Calculated properties

According to DFT (PBEsol), ZrTiCu2 in P4mm (biaxially strained by +0.5% in the (001) plane) has a lattice parameter a of 4.411 Å, a lattice parameter c of 9.524 Å, a density of 7.155 g/cm3, an average nearest-neighbour interatomic distance of 2.667 Å, a minimum first-shell distance around Cu of 2.586 Å and a longest center-to-vertex distance in the Cu coordination polyhedron of 3.203 Å. According to DFT (PBEsol), CoNiCuAl3 in Pm (biaxially strained by -2.25% in the (010) plane) has a lattice parameter a of 6.340 Å, a unit cell dimension b of 2.957 Å, a lattice parameter c of 7.983 Å, a density of 6.160 g/cm3, an average nearest-neighbour interatomic distance of 2.460 Å and a minimum first-shell distance around Al of 2.439 Å. According to DFT (PBE), Pb5STe4 in I4/mmm (-0.75% biaxial strain in the (001) plane) has a lattice parameter a of 4.549 Å, a lattice parameter c of 32.31 Å, a density of 7.843 g/cm3, an average nearest-neighbour interatomic distance of 3.148 Å, a minimum first-shell distance around Pb of 2.983 Å and a longest center-to-vertex distance in the Pb coordination polyhedron of 3.388 Å. At the DFT (PBEsol) level, MnZnSe2 in P3m1 shows a lattice parameter a of 4.045 Å, a lattice parameter c of 6.644 Å, a density of 4.909 g/cm3 and an average nearest-neighbour interatomic distance of 2.465 Å. In experiments on Zn0.5Mn0.5Se (alloy, wurtzite, P63mc), the density is 4.7869 g/cm³ (X-ray density, X-ray diffraction). At the DFT (PBE) level, Ho3Ni11C4 in P6/mmm shows a lattice parameter a of 4.997 Å and a lattice parameter c of 9.673 Å. At the DFT (PBEsol) level, LiVSe2 in R-3m (at 2 GPa) shows a lattice parameter a of 3.612 Å, a lattice parameter c of 18.43 Å, a density of 5.162 g/cm3, an average nearest-neighbour interatomic distance of 2.563 Å, a minimum first-shell distance around Li of 2.648 Å and a longest center-to-vertex distance in the Li coordination polyhedron of 2.648 Å. At the DFT (PBEsol) level, FeCo2Pd in P2/m shows a lattice parameter a of 4.404 Å, a unit cell dimension b of 2.585 Å, a lattice parameter c of 4.430 Å, a density of 9.757 g/cm3, an average nearest-neighbour interatomic distance of 2.553 Å and a β (conventional cell) of 109.0 deg. According to DFT (PBE), Cd5Hg3S7Se in R3m has a lattice parameter a of 4.237 Å, a lattice parameter c of 83.04 Å, a density of 5.661 g/cm3, an average nearest-neighbour interatomic distance of 2.586 Å, a minimum first-shell distance around S of 2.573 Å and a longest center-to-vertex distance in the S coordination polyhedron of 2.601 Å. At the DFT (PBE) level, Al2SeS in Pmn2_1 shows a lattice parameter a of 3.745 Å, a unit cell dimension b of 9.346 Å, a lattice parameter c of 5.801 Å, a density of 2.698 g/cm3, an average nearest-neighbour interatomic distance of 2.384 Å and a minimum first-shell distance around Se of 2.450 Å. According to DFT (PBEsol), TlGaPAs in Pmm2 (uniaxial [001] strain of -1%) has a lattice parameter a of 4.095 Å, a unit cell dimension b of 4.137 Å, a lattice parameter c of 5.825 Å, a density of 6.394 g/cm3, an average nearest-neighbour interatomic distance of 2.464 Å and a minimum first-shell distance around Ga of 2.404 Å. At the DFT-LDA level, BeMg3Hg3S7 in R3m (+1.5% biaxial strain in the (0001) plane) shows a lattice parameter a of 4.005 Å, a lattice parameter c of 67.61 Å, a density of 4.817 g/cm3, an average nearest-neighbour interatomic distance of 2.384 Å, a minimum first-shell distance around S of 2.054 Å and a longest center-to-vertex distance in the S coordination polyhedron of 2.512 Å. At the DFT (PBE) level, tantalum pentoxide in I4/mmm shows a lattice parameter a of 5.274 Å, a lattice parameter c of 9.593 Å, a density of 5.500 g/cm3, an average nearest-neighbour interatomic distance of 1.915 Å, a minimum first-shell distance around O of 1.893 Å and a longest center-to-vertex distance in the O coordination polyhedron of 1.932 Å. Experimentally, Ta2O5 (α, tetragonal) has a density of 8.53 g/cm³ (X-ray). At the DFT (PBEsol) level, copper indium diselenide in R3m (uniaxial [11-20] strain of +1%) shows a lattice parameter a of 4.069 Å, a lattice parameter c of 19.97 Å, a density of 5.808 g/cm3, an average nearest-neighbour interatomic distance of 2.451 Å, a minimum first-shell distance around Cu of 2.390 Å and a longest center-to-vertex distance in the Cu coordination polyhedron of 2.484 Å. When unstrained CuInSe2 (chalcopyrite, I-42d) is measured, the density is 5.77 g/cm³. According to DFT (PBE), zinc-blende AlP in F-43m has a lattice parameter a of 5.511 Å, a density of 2.299 g/cm3, an average nearest-neighbour interatomic distance of 2.387 Å and a minimum nearest-neighbour distance for Al of 2.387 Å. In experiments on it, a = 5.451 Å (sphalerite, 298 K) and the density is 2.36 g/cm³ (sphalerite, X-ray density). At the DFT (PBE) level, BaSr2MgSi2O8 in P-3m1 shows a lattice parameter a of 5.555 Å, a lattice parameter c of 7.071 Å, a density of 4.579 g/cm3 and an average nearest-neighbour interatomic distance of 1.865 Å. At the PBE+D3(BJ) level, 1T-iridium ditelluride shows a lattice parameter a of 3.938 Å, a lattice parameter c of 5.292 Å, a density of 10.46 g/cm3 and an average nearest-neighbour interatomic distance of 2.657 Å. When it is measured, a = 3.93, c = 5.393 Å (CdI2 type) and the density is 10.3 g/cm³ (X-ray density). According to DFT (PBE), Ga6AlSb7 in R3m (uniaxial [0001] strain of +0.8%) has a lattice parameter a of 4.392 Å, a lattice parameter c of 75.91 Å, a density of 5.097 g/cm3, an average nearest-neighbour interatomic distance of 2.694 Å, a minimum first-shell distance around Sb of 2.693 Å and a longest center-to-vertex distance in the Sb coordination polyhedron of 2.713 Å. According to DFT (PBE), silver telluride in F-43m (at 2 GPa) has a lattice parameter a of 6.567 Å, a density of 8.051 g/cm3, an average nearest-neighbour interatomic distance of 2.844 Å, a minimum first-shell distance around Ag of 2.844 Å, a longest center-to-vertex distance in the Ag coordination polyhedron of 2.844 Å and a dilatation ΔV/V of -3.066 %. Experiment gives Ag2Te (hessite, monoclinic, P21/c) at ambient pressure a density of 8.4 g/cm³ (specific gravity of mineral). At the PBE+U level, BiCo3F12 in Im-3m shows a lattice parameter a of 8.074 Å. At the r2SCAN meta-GGA level, Ti2PtPdSi4 in Pm (uniaxial [010] strain of +2%) shows a lattice parameter a of 4.688 Å, a unit cell dimension b of 3.843 Å, a lattice parameter c of 6.570 Å, a density of 7.150 g/cm3, an average nearest-neighbour interatomic distance of 2.428 Å and a minimum first-shell distance around Ti of 2.419 Å. According to DFT (PBEsol), Ti2VC2N in I4mm has a lattice parameter a of 2.968 Å, a lattice parameter c of 12.69 Å, a density of 5.490 g/cm3 and an average nearest-neighbour interatomic distance of 2.086 Å. At the DFT (PBE) level, Zr2SnSiO8 in I-4m2 (biaxially strained by +1% in the (001) plane) shows a lattice parameter a of 6.871 Å, a lattice parameter c of 6.397 Å, a density of 5.028 g/cm3, an average nearest-neighbour interatomic distance of 1.862 Å, a minimum first-shell distance around Sn of 1.939 Å and a longest center-to-vertex distance in the Sn coordination polyhedron of 1.939 Å. According to PBE+D3(BJ), orthorhombic SiS2 in Ibam has a lattice parameter a of 5.403 Å, a unit cell dimension b of 9.556 Å, a lattice parameter c of 5.527 Å, a density of 2.146 g/cm3, an average nearest-neighbour interatomic distance of 2.140 Å and a minimum nearest-neighbour distance for Si of 2.140 Å. Experiment gives SiS2 (Ibam) a = 5.564 Å (structure determination, on the paper's own axes) and a density of 2.02 g/cm³ (orthorhombic). According to DFT (PBE), TaZn2 in Fd-3m has a lattice parameter a of 7.103 Å, a density of 11.55 g/cm3 and an average nearest-neighbour interatomic distance of 2.656 Å.